Calculated properties

InAs, substitutional Si on the As site (Si_As), site fraction 1/16 by DFT (PBE) => ΔE_sub 1.41 eV
BiTeI (P63mc), sheet, 1 layer by PBE+D3(BJ) (remark: doubtful) => ionization potential (IP) 5.52 eV
PbCaB4C4 (I422, #97), neutral antisite Pb on the Ca sublattice (Pb_Ca), pure-element reservoirs, 40-atom supercell by AM05 (remark: doubtful: it includes the strain energy of another functional's geometry) => E_f 3.49 eV
wurtzite CdTe (P63mc, #186), (10-10) surface plane, thickness t = 15.8 Å by DFT (LDA) => electron affinity χ 4.46 eV; vs expt.: CdTe (F-43m): electron affinity 4.28 eV
Al4ZnMgO8 (F-43m, #216), neutral missing Al atom (v_Al), 28 atoms per supercell by PBE+D3(BJ) => net spin magnetisation per cell 3 μB, largest local magnetic moment (spin contribution) 0.443 μB
GaN, (10-10) surface plane, thickness t = 5.5 Å by DFT (PBE) => electron affinity χ 3.74 eV; vs expt.: electron affinity 4.06 eV ((10-10) face, scanning tunnelling spectroscopy in vacuum)
MnO (R-3m), neutral Mn vacancy, 28-atom cell by DFT (PBEsol) => average outward breathing displacement of the defect's nearest neighbours 0.250 angstrom, displacement d_max of the most displaced host atom 0.270 angstrom
SnGeSi (P3m1, #156), neutral missing Sn atom (v_Sn) (next to 4 Ge), pure-element reservoirs, 24-atom supercell by DFT (r2SCAN) => E_f 2.69 eV
Al2H3P3O9 (P63/m, #176) by PBE+D3 (remark: doubtful: it includes the strain energy of another functional's geometry) => E_form -2.06 eV per atom
Li6La2C2SeS (Cm) by RPBE (remark: doubtful: it includes the strain energy of another functional's geometry) => E_form -0.56 eV per atom
Sn4Pb2S3Se3 (Pm, #6), neutral antisite Se on the Pb sublattice (Se_Pb) (next to 5 S and 1 Se), pure-element reservoirs, 24-atom supercell by DFT (PBEsol) => E_f 2.06 eV
beta-CsCl, (001) surface plane, thickness t = 14.2 Å by DFT (PBE) => ionization potential (IP) 5.77 eV; vs expt.: CsCl (Pm-3m): ionisation energy 7.71 eV (photoelectric threshold)